At the r2SCAN+rVV10 level, a rhombohedral TlSn4Se8(01-18) slab (R-3m, rhombohedral) shows a specific surface energy of 0.25 J m⁻².
At the r2SCAN level, the (105) surface of Ti4Ir3 (I4/mmm) shows a work function of 3.89 eV.
According to r2SCAN+U, fresnoite-type Ba2VSi2O8 (remark: the magnetic order is undecided) has a total magnetic moment per atom of 0.00 μB per atom.
At the Boltzmann equation in the hybrid HSE06 level, HfGeO4 (I41/a) (temperature: 300) shows a mean phonon thermal conductivity at room temperature from Boltzmann transport with the HSE06 hybrid functional of 12.36 W m-1 K-1, a min. principal κL (300 K, BTE, HSE06) of 9.59 W m-1 K-1, a κL,max/κL,min at room temperature (HSE06, BTE) of 1.43, an average phonon broadening relative to mode frequency at room temperature from the BTE with the HSE06 hybrid functional of 1.09 % and a relative coherence contribution to the lattice thermal conductivity at room temperature (BTE, HSE06) of 3.01 %.
At the r2SCAN level, tetragonal LaZr4N5 (I4/m, tetragonal) shows a density of 7.22 g/cm^3, a ΔE vs. competing phases of 138 meV/atom, a cohesion energy of 6.80 eV atom⁻¹ and an electronic density of states at the Fermi level N(EF) of 0.34 per eV per atom.
At the r2SCAN level, orthorhombic Ti4CuN2 (Cmcm, orthorhombic) shows a shear elastic modulus of 122 GPa and a Young's modulus of elasticity of 305 GPa.
At the r2SCAN level, tetragonal CuCd2GaTe4 (I-42m, tetragonal) shows an ε_inf of 9.47.
At the r2SCAN level, rhombohedral AlSb(BO3)2 (R-3, rhombohedral) shows a shear elastic modulus of 82 GPa and a Young's modulus of elasticity of 213 GPa.
At the isotropic Eliashberg theory in r2SCAN level, monoclinic MgTi4N5 (C2/m, monoclinic) (spin-orbit: if heavy) shows a superconducting transition temperature from isotropic Eliashberg theory of 10.6 K.
According to r2SCAN, Tl2FeF5 (P4/mmm) has a cell volume per atom of 19.0 Å^3/atom.
At the r2SCAN level, a tetragonal Cr5B3(213) slab (I4/mcm, tetragonal) (ISPIN = 1) shows a specific surface energy of 3.44 J m⁻².
At the r2SCAN, of the electrons alone, at long wavelengths level, SrZnO2 (Pnma) shows a birefringence Δn of 0.047 and a refractive index of 1.971.
At the r2SCAN level, orthorhombic ordered Cd0.8Zn0.2S (Cmc21, orthorhombic) shows a highest piezoelectric coupling k² for thickness-longitudinal vibration of 2.3 %, a highest longitudinal piezoelectric charge constant of 8.1 pC/N, a maximum longitudinal piezoelectric constant e33 of 0.44 C m⁻², a maximum effective transverse piezoelectric coefficient e31,f of 0.43 C m⁻², a largest g33 over all crystal orientations of 92.6 mV m/N and a (e31,f²/ε)_max of 2.2 GPa.
At the HSEsol level, tetragonal Rb2CdSnS4 (I-42m, tetragonal) shows a computed bandgap energy of 3.25 eV.
According to r2SCAN+rVV10, tetragonal Ba2Cu6P5 (I4/mmm, tetragonal) has a density of 5.85 g/cm^3, a ΔE vs. competing phases of 33 meV/atom, a cohesion energy of 4.14 eV atom⁻¹ and an electronic density of states at the Fermi level N(EF) of 0.44 per eV per atom.
At the r2SCAN with independent particles and HSE06's gap, where absorption reaches 1 per μm level, CuHgInTe3 (Cm) shows an E(α = 1 μm⁻¹) of 0.78 eV.
At the HSE06 with independent particles, at long wavelengths level, Cs2KMoF6 (Fm-3m) shows a zero-frequency IPA birefringence from the HSE06 band structure of 0.000 and a long-wavelength refractive index (HSE06-IPA) of 1.52.
At the r2SCAN level, the (100) surface of PbIn2O5 (Cmcm) shows a specific surface energy of 0.81 J m⁻².
According to r2SCAN+U, NiTiTeO6 (P312) has a shear elastic modulus of 71 GPa and a Young's modulus of elasticity of 184 GPa.
According to HSE06, tetragonal Cd3BeS4 (I-42m, tetragonal) has a computed direct band gap of 2.71 eV.
At the HSE06 level, MgAl2S4 (Fd-3m) shows a computed direct band gap of 3.54 eV. In the lab, MgAl2S4 (Pnma) shows a band gap of 4.33 eV (single crystal, 13 K, optical absorption).
At the r2SCAN level, cubic ZrMnPt6 (Fm-3m, cubic) shows a density of 17.42 g/cm^3 and a cohesion energy of 6.18 eV atom⁻¹.
According to PBEsol, orthorhombic GdNiSi3 (Cmmm, orthorhombic) has a Hubbard-I f-to-conduction-band excitation energy of 7.4 eV.
According to r2SCAN+rVV10, monoclinic Rb2ZrTe3 (P21/c, monoclinic) has a total magnetic moment per atom of 0.00 μB per atom.
At the r2SCAN level, rhombohedral Mg2ZnAl3 (R-3m, rhombohedral) shows a r2SCAN resistivity of a square wire of width 8 nm at room temperature, including any spin-orbit correction of 15.7 micro-ohm cm, an electron Drude lifetime τD at room temperature from r2SCAN, with spin–orbit correction if any of 7.6 fs, a phonon-limited resistivity at 77 K from the Ziman formula (r2SCAN, including any spin-orbit correction) of 1.25 micro-ohm cm, a plasma frequency ωp (r²SCAN, with any spin-orbit correction) of 8.60 eV, a relative temperature coefficient of the electron-phonon resistivity, d(ln ρ)/dT, at room temperature of 0.372 % per K and a maximum-to-minimum directional resistivity ratio from r2SCAN with any spin-orbit coupling correction of 1.38.
According to r2SCAN, NbCr2 (P63/mmc) has a formation energy per atom of 0.17 eV atom⁻¹. When NbCr2 (Fd-3m) is measured, the formation enthalpy is -20.9 kJ/mol.
According to PBE0, monoclinic Na2Sc(CO3)(PO4) (P21/m, monoclinic) has a computed bandgap energy of 7.47 eV.
At the r2SCAN level, orthorhombic LiAlSe2 (Pna21, orthorhombic) shows a bulk modulus of 40 GPa.
At the DD-r2SCANH with spin-orbit coupling level, tetragonal Cs3Ta(O2)4 (I-42m, tetragonal) shows a computed bandgap energy of 7.64 eV.
According to Boltzmann equation in r2SCAN+rVV10, monoclinic Mg3Te2S (Cc, monoclinic) has a ratio of coherence conductivity κc to total lattice thermal conductivity κL at room temperature (BTE with the r2SCAN functional) of 1.34 %, a lattice thermal conductivity anisotropy ratio κ_max/κ_min at room temperature (BTE, r2SCAN) of 1.21, a smallest principal value of the lattice thermal conductivity tensor at room temperature from the Boltzmann transport equation with r²SCAN of 6.35 W m-1 K-1, an average frequency-normalised phonon linewidth at room temperature (Boltzmann transport, r2SCAN) of 0.92 % and a direction-averaged lattice thermal conductivity κL at room temperature from dispersion-corrected r2SCAN of 7.08 W m-1 K-1.
According to HSE06, triclinic Li4V3OF11 (P1, triclinic) (temperature: 300) has a Γ_4ph/Γ_total of heat-carrying modes (300 K, BTE, HSE06) of 14.7 % and a phonon mean-free-path at a normalised accumulated thermal conductivity of 0.5 at room temperature (Peierls–Boltzmann equation, HSE06) of 9.3 nm.
At the r2SCAN level, spinel Y2CdS4 shows a density of 3.91 g/cm^3, a ΔE vs. competing phases of -2 meV/atom and a cohesion energy of 4.97 eV atom⁻¹. Experiment gives Y2CdS4 (Fd-3m) a density of 3.94 g/cm³ (spinel, X-ray density).